First-principles data

According to MACE-MPA-0 (machine-learned potential), BaCaHf2O6 (space group I-42m) has an average volume per atom of 14.0 Å³/atom.
According to PBEsol, Ta₂NbN₃ (space group P6̄, No. 174) (biaxial ε∥ = +1%, (101̄0) plane) (remark: doubtful: the average over energy may be far from the value at the Fermi level itself, and can even change the other way) has an average DOS within approximately ±0.2 eV of the Fermi level of 0.109 states/eV per atom.
According to SevenNet-0 (machine-learned potential), cubic strontium hafnium oxide has an average volume per atom of 14.2 Å³/atom.
At the SevenNet-0 (machine-learned potential) level, MnTi₂SnO₆ (space group R3, No. 146) (biaxial ε∥ = +1.5%, (0001) plane) shows an average volume per atom of 12.4 Å³/atom.
According to MACE-MPA-0+D3(BJ) (machine-learned potential), ScAlO3 (space group R32) (remark: without LO-TO splitting) has a highest-frequency Γ mode without LO–TO splitting of 673 cm-1.
According to MACE-MPA-0 (machine-learned potential), Ba₂LaCu₂NbO₈ (space group P4/mmm, No. 123) has a bulk modulus B0 of 118 GPa.
At the MACE-MPA-0 (machine-learned potential) level, Sc3BiO6 (space group R32) (R3 order with 38% unlike pairs) shows a bulk modulus B0 of 139 GPa.
According to AM05, SrAg2ZrSn2 (space group R3m) (+1.6% biaxial strain in the (0001) plane) has an average volume per atom of 25.6 Å³/atom.
According to GLLB-SC, Tl2TeCl6 (space group Fm-3m) (+1% uniaxial strain along [001]) has a calculated energy gap of 3.46 eV.
According to SevenNet-l3i5+D3(BJ) (machine-learned potential), HfTi3O8 (space group Cmmm) (-3% biaxial strain in the (100) plane) has an average volume per atom of 10.5 Å³/atom.
At the r2SCAN level, Sc₂LaAlO₆ (space group R3, No. 146) shows a calculated minimum direct band gap of 4.876 eV.
According to PBE, TbCr₂Fe₁₀ (space group Immm, No. 71) has a formation energy from the elements of 0.00 eV atom⁻¹.
At the PBE level, BaMnF4 (space group Cmc21) (no spin) shows an E − EFM (FM-initialized reference) of 2691 meV per Mn atom.
At the PBE level, hcp Mg (space group P63/mmc) (-1.2% biaxial strain in the (11-20) plane) shows an average volume per atom of 22.5 Å³/atom. In experiments on unstrained Mg (P63/mmc), the volume is 23.79 Å³/atom (diffraction).
At the PBEsol level, Cu₃NbO₄ (space group P4̄3m, No. 215) shows a ρ of 4.346 g/cm3, an average nearest-neighbor distance of 1.987 Å, a unit cell dimension a of 5.102 Å and an average O-site bond length (4 nearest neighbors) of 2.071 Å.
According to PBE, 4H-carborundum (-1% uniaxial deformation along [0001]) has a calculated minimum direct band gap of 3.387 eV. When unstrained SiC (3C, F-43m) is measured, the smallest direct gap is 6.0 eV (298 K).